First-principles data

Formula, Space group, Case, Method, Remark, Result, observed
Sc3As2Te, "P63/mmc, no. 194", "Cl replacing Te (ClTe), 1 in every 8 substituted", r²SCAN, -, density of states within about 0.4 eV of the Fermi energy 0.320 states/eV per atom, -
Ag2TeS3, "Cc, no. 9", -, SevenNet-0 (machine-learned potential), -, atomic volume 24.6 Å^3/atom, volume = 22.90 Å³/atom (diffraction)
Hg6Zn3TeS5Se3, "P1, no. 1", near configuration, PBEsol0, -, calculated largest energy gap near the Fermi level 1.129 eV; calculated HOMO-LUMO energy gap ΔEHL 1.129 eV, -
InGa4As2Sb3, "Cm, no. 8", "P replacing Sb (PSb) (next to 4 Ga), 1 in every 9 substituted", PBEsol, -, calculated HOMO-LUMO energy gap ΔEHL 0.000 eV, -
Gd2Si2O7, "P21/c, no. 14", "neutral missing O atom (VO) (site 3 of 4), 44-atom host supercell, chemical potentials taken from the elemental phases", HSE06, doubtful: it includes the strain energy of another functional's geometry, defect formation energy 6.15 eV, -
Ga3AlSiO8, "Cm, no. 8", "S replacing O (SO) (site 2 of 8), 1 in every 16 substituted", r²SCAN, -, substitution energy E_sub 4.68 eV, -
RbMg4Sb3, "R-3m, no. 166", "neutral missing Mg atom (VMg) (3-fold site), 32 atoms/cell", PBEsol, -, calculated largest energy gap near the Fermi level 0.393 eV; calculated HOMO-LUMO energy gap ΔEHL 0.000 eV, -
InGa5AsSb5, "P2, no. 3", "neutral missing Ga atom (VGa) (site 1 of 3), 24-atom host supercell, chemical potentials taken from the elemental phases", r²SCAN, "doubtful: the k-mesh, or the interpolation on it, may be too coarse", defect formation energy 2.20 eV, -
B2 PdAl, -, "Hf replacing Pd (HfPd), 1 in every 16 substituted", r²SCAN, -, density of states within about 0.4 eV of the Fermi energy 0.404 states/eV per atom, -
NbNiAl2, I-4m2, -, r²SCAN, -, ΔHf -0.28 eV/atom, -
Ge3C5, Cm, -, AM05, doubtful: it includes the strain energy of another functional's geometry, ΔHf 0.75 eV/atom, -
V3S5, "P1, no. 1", "neutral missing S atom (Va_S) (site 2 of 10), supercell of 32 atoms, under vanadium-rich conditions", r²SCAN, doubtful, defect formation energy 1.08 eV, -
Hf2SnSe6, -, "V substituting for Sn in a sheet, 1 in 4", HSE06, -, substitution energy E_sub -1.56 eV, -
Ti3TaSn2 (10-10) surface, "P-3m1, no. 164", thickness t = 4.0 Å, SevenNet-l3i5 (machine-learned potential), -, surface energy γ 1.30 J/m^2, -
MgTiRh4Zn2, P4/mmm, "Cd substituting for Zn (site 1 of 2), 1 in 8", HSE06, -, density of states within about 0.4 eV of the Fermi energy 0.302 states/eV per atom, -
Sc2Co2Zn, Immm, "(100) surface, 9.8 Å film", r²SCAN, -, density of states within about 0.2 eV of the Fermi energy 0.717 states/eV per atom, -